orthorhombic NbWO₄ (Cmmm, No. 65), +1.6% biaxial strain in the (001) plane
functional: PBE
unit-cell parameter a: 7.147 angstrom
unit-cell parameter b: 7.215 angstrom
c lattice constant: 2.767 angstrom
volumetric mass density: 7.932 g/cm^3
average distance from each atom to its closest neighbor: 2.032 angstrom
shortest bond length from W to its first coordination sphere: 1.995 angstrom

tetragonal LaScNb₂O₈ (I4̄, No. 82), -1.5% uniaxial strain along [001]
functional: PBEsol
unit-cell parameter a: 5.206 angstrom
c lattice constant: 10.75 angstrom
volumetric mass density: 5.673 g/cm^3
average distance from each atom to its closest neighbor: 1.952 angstrom
shortest bond length from Nb to its first coordination sphere: 1.872 angstrom
distance from niobium to the furthest atom in its first coordination sphere: 1.880 angstrom

tetragonal ordered W₀.₇₅Mo₀.₂₅Se₃ (P4, No. 75), at 1 GPa
functional: PBE+D3(BJ)
unit-cell parameter a: 6.205 angstrom
c lattice constant: 11.00 angstrom
volumetric mass density: 6.255 g/cm^3
average distance from each atom to its closest neighbor: 2.351 angstrom
shortest bond length from W to its first coordination sphere: 2.250 angstrom
distance from tungsten to the furthest atom in its first coordination sphere: 2.456 angstrom

orthorhombic InAlAsSb (Pmm2, No. 25), +2.4% uniaxial strain along [001]
functional: PBEsol
unit-cell parameter a: 4.266 angstrom
unit-cell parameter b: 4.307 angstrom
c lattice constant: 6.253 angstrom
volumetric mass density: 4.892 g/cm^3
average distance from each atom to its closest neighbor: 2.590 angstrom
shortest bond length from In to its first coordination sphere: 2.660 angstrom

cubic PbAsO₃ (Fm3̄m, No. 225), at 8 GPa
functional: PBEsol
unit-cell parameter a: 7.794 angstrom
volumetric mass density: 9.262 g/cm^3
average distance from each atom to its closest neighbor: 2.054 angstrom
shortest bond length from Pb to its first coordination sphere: 2.757 angstrom
distance from lead to the furthest atom in its first coordination sphere: 2.757 angstrom
volumetric strain: -4.336 %

rhombohedral PbSnSbCl (R3m, No. 160), +1% biaxial strain in the (0001) plane
functional: PBEsol
unit-cell parameter a: 4.505 angstrom
c lattice constant: 20.38 angstrom
volumetric mass density: 6.722 g/cm^3
average distance from each atom to its closest neighbor: 3.056 angstrom
shortest bond length from Cl to its first coordination sphere: 3.094 angstrom
distance from chlorine to the furthest atom in its first coordination sphere: 3.181 angstrom

tetragonal CuIn₄ (I4/mmm, No. 139)
functional: PBE
unit-cell parameter a: 3.303 angstrom
c lattice constant: 21.62 angstrom
volumetric mass density: 7.358 g/cm^3
average distance from each atom to its closest neighbor: 3.047 angstrom

hexagonal-diamond Ge (P63/mmc), +1.2% biaxial strain in the (0001) plane
functional: PBEsol
unit-cell parameter a: 4.054 angstrom
c lattice constant: 6.580 angstrom
volumetric mass density: 5.151 g/cm^3
average distance from each atom to its closest neighbor: 2.477 angstrom
shortest bond length from Ge to its first coordination sphere: 2.477 angstrom
distance from germanium to the furthest atom in its first coordination sphere: 2.478 angstrom
measured: Ge (P63/mmc): a = 3.986, c = 6.577 Å (nanostructure, synchrotron X-ray diffraction); unstrained Ge (diamond, Fd-3m): density = 5.32 g/cm³ (298 K)

trigonal ordered Cd₀.₅Hg₀.₅Te (P3m1, No. 156), -2% biaxial strain in the (0001) plane
functional: PBEsol
unit-cell parameter a: 4.493 angstrom
c lattice constant: 7.637 angstrom
volumetric mass density: 7.066 g/cm^3
average distance from each atom to its closest neighbor: 2.786 angstrom
shortest bond length from Hg to its first coordination sphere: 2.793 angstrom
distance from mercury to the furthest atom in its first coordination sphere: 2.804 angstrom

monoclinic ZrSi₂N₄ (Pm, No. 6)
functional: PBE
unit-cell parameter a: 7.856 angstrom
unit-cell parameter b: 3.087 angstrom
c lattice constant: 7.864 angstrom
volumetric mass density: 3.881 g/cm^3
average distance from each atom to its closest neighbor: 1.801 angstrom
β (conventional cell): 114.1 °

CuAu-type NaBi
functional: PBE
unit-cell parameter a: 3.443 angstrom
c lattice constant: 4.911 angstrom
volumetric mass density: 6.617 g/cm^3
average distance from each atom to its closest neighbor: 3.443 angstrom
measured: a = 3.467, c = 4.82 Å (tetragonal), density = 6.65 g/cm³ (X-ray)

rhombohedral PbSnI₆ (R3, No. 146), -0.8% uniaxial strain along [11-20]
functional: r2SCAN+D3(BJ)
unit-cell parameter a: 7.632 angstrom
c lattice constant: 20.18 angstrom
volumetric mass density: 5.352 g/cm^3
average distance from each atom to its closest neighbor: 2.930 angstrom
shortest bond length from I to its first coordination sphere: 2.885 angstrom
distance from iodine to the furthest atom in its first coordination sphere: 3.244 angstrom

trigonal ordered In₀.₇₅Ga₀.₂₅P (P3m1, No. 156)
functional: PBEsol
unit-cell parameter a: 4.069 angstrom
c lattice constant: 13.42 angstrom
volumetric mass density: 4.645 g/cm^3
average distance from each atom to its closest neighbor: 2.471 angstrom

Pb2InNbO6 (P4/mmm)
functional: PBEsol
unit-cell parameter a: 4.077 angstrom
c lattice constant: 8.227 angstrom
volumetric mass density: 8.721 g/cm^3
average distance from each atom to its closest neighbor: 2.149 angstrom

orthorhombic ordered Ge₀.₁₂₅Si₀.₈₇₅ (Amm2, No. 38)
functional: r2SCAN
unit-cell parameter a: 3.865 angstrom
unit-cell parameter b: 7.729 angstrom
c lattice constant: 10.93 angstrom
volumetric mass density: 2.739 g/cm^3
average distance from each atom to its closest neighbor: 2.359 angstrom

tetragonal Ca₂PbSnF₈ (P4mm, No. 99)
functional: PBE+D3(BJ)
unit-cell parameter a: 4.335 angstrom
c lattice constant: 9.838 angstrom
volumetric mass density: 5.013 g/cm^3
average distance from each atom to its closest neighbor: 2.262 angstrom

trigonal K₂NaCl₃ (P3̄m1, No. 164), +0.75% biaxial strain in the (0001) plane
functional: PBEsol
unit-cell parameter a: 4.282 angstrom
c lattice constant: 10.44 angstrom
volumetric mass density: 2.078 g/cm^3
average distance from each atom to its closest neighbor: 2.993 angstrom
shortest bond length from K to its first coordination sphere: 3.093 angstrom
distance from potassium to the furthest atom in its first coordination sphere: 3.094 angstrom

orthorhombic LiEuRh (Pnma, No. 62)
functional: PBE+U
unit-cell parameter a: 7.281 angstrom
unit-cell parameter b: 4.159 angstrom
c lattice constant: 16.76 angstrom

FePt3 (P4/mmm), +0.8% uniaxial strain along [001]
functional: PBEsol
unit-cell parameter a: 3.855 angstrom
c lattice constant: 3.856 angstrom
volumetric mass density: 18.58 g/cm^3
average distance from each atom to its closest neighbor: 2.726 angstrom
shortest bond length from Pt to its first coordination sphere: 2.726 angstrom
distance from platinum to the furthest atom in its first coordination sphere: 2.726 angstrom
measured: unstrained FePt3 (isoferroplatinum, Pm-3m): density = 18.41 g/cm³ (calculated from X-ray cell)

orthorhombic Fe₅Co₃PtNi (Amm2, No. 38), -2% biaxial strain in the (001) plane
functional: PBEsol
unit-cell parameter a: 3.481 angstrom
unit-cell parameter b: 3.551 angstrom
c lattice constant: 18.13 angstrom
volumetric mass density: 10.52 g/cm^3
average distance from each atom to its closest neighbor: 2.470 angstrom
shortest bond length from Fe to its first coordination sphere: 2.452 angstrom

Sc2InY2N5 (Immm), at 6 GPa
functional: PBEsol
unit-cell parameter a: 3.272 angstrom
unit-cell parameter b: 4.626 angstrom
c lattice constant: 16.36 angstrom
volumetric mass density: 6.069 g/cm^3
average distance from each atom to its closest neighbor: 2.269 angstrom
average of the 6 shortest interatomic distances from the Y site: 2.335 angstrom

TaNb7N8 (Fmm2)
functional: PBEsol
unit-cell parameter a: 5.866 angstrom
unit-cell parameter b: 11.43 angstrom
c lattice constant: 10.16 angstrom
volumetric mass density: 9.198 g/cm^3
average distance from each atom to its closest neighbor: 2.210 angstrom

tetragonal BaMnPAs (I4/mmm, No. 139), at 2 GPa
functional: PBEsol
unit-cell parameter a: 3.868 angstrom
c lattice constant: 22.90 angstrom
volumetric mass density: 5.780 g/cm^3
average distance from each atom to its closest neighbor: 2.660 angstrom
shortest bond length from Mn to its first coordination sphere: 2.314 angstrom
distance from manganese to the furthest atom in its first coordination sphere: 2.314 angstrom

orthorhombic LiInHf₂O₆ (Pmm2, No. 25)
functional: PBEsol
unit-cell parameter a: 3.545 angstrom
unit-cell parameter b: 7.933 angstrom
c lattice constant: 4.967 angstrom
volumetric mass density: 6.831 g/cm^3
average distance from each atom to its closest neighbor: 2.002 angstrom
shortest bond length from O to its first coordination sphere: 1.941 angstrom